Formula & Symmetry & System & Functional & Remark & Result & experimental value \\
\hline
SbGaNP & Pm & - & DFT-PBEsol & - & smallest first-neighbour distance of nitrogen 1.868 Å; longest N–neighbour distance in the first coordination sphere 2.316 Å & - \\
GeO8Si2Zr & I-4 & - & DFT-PBE & - & ρ 4.917 g/cm3; average nearest-neighbour interatomic distance 1.727 Å; lattice constant a 4.603 Å; cell parameter along the c axis 11.10 Å; mean Ge-site bond distance (CN = 8) 2.172 Å & - \\
Al5InN6 & Cm & +2.4% biaxial (100) strain at constant perpendicular cell length & DFT-PBEsol & - & ΔE vs. the undeformed cell 16.71 meV/atom; mean in-plane normal stress in the tension-positive convention 9.660 GPa & - \\
O3SrTi & R3m & - & DFT-PBE & - & cell volume per atom 12 Å^3/atom & O3SrTi (Pm-3m): volume 11.85 Å³/atom (diffraction) \\
L12 MnNi3 & - & +0.5% (111) biaxial strain & DFT-PBE & doubtful: it includes the strain energy of another functional's geometry & ΔE vs. the undeformed cell -4.331 meV/atom & - \\
Fe2NiPt & P2/m & - & DFT (LDA) & - & density of states within about 0.2 eV of the Fermi energy 0.917 states/eV per atom; ⟨v_F⟩ 3.052 10⁵ m/s; spin polarization ratio near the Fermi energy -49.56 %; largest local spin magnetic moment μ_spin 2.716 Bohr magnetons & - \\
BaPt10Sr & P6/mmm & - & AM05 & - & density of states within about 0.4 eV of the Fermi energy 0.755 states/eV per atom & - \\
Al4Ni3 & C2/m & +1% strain applied along the [001] axis & DFT (LDA) & - & density of states within about 0.2 eV of the Fermi energy 0.471 states/eV per atom & - \\